Computed values

According to vdW-DF-cx, a nanosheet of LaI3 (#148) (1 layer) has a calculated E_gap of 3.0 eV. Measurements on bulk LaI3 (Cmcm) find a band gap of 3.3 eV.
According to PET-OMat-S (machine-learned potential), a B20 NiSi(001) slab (#198) (8.9 Å film) has a γ_surf of 0.8 J/m^2.
According to LDA+SOC, NbWS4 (Pm) has a density of states within about 0.2 eV of the Fermi energy of 0.445 states/eV per atom.
According to DFT-PBE, Pb2ZrTiO6 (#38) has an ε(0) of 89. As measured, PbZr0.5Ti0.5O3 (alloy, P4mm) has a static permittivity of 641 (298 K, capacitance bridge).
At the DFT-PBE level, a theta-Al2Cu(101) slab (#140) (3.8 Å film) shows a density of states within about 0.2 eV of the Fermi energy of 0.510 states/eV per atom.
At the DFT-PBEsol level, A15 Nb3Sn shows an a of 5.259 angstrom. When it is measured, a = 5.289 Å (beta-W type, polycrystal, X-ray diffraction).
At the PBE0@PBE level, a SnGeO4(100) slab (#113) (9.2 Å film) shows a calculated lowest direct bandgap of 4.064 eV.
At the DFT-PBE level, HfZrO4 (#50) shows an effective mass of electrons of 0.86 mₑ.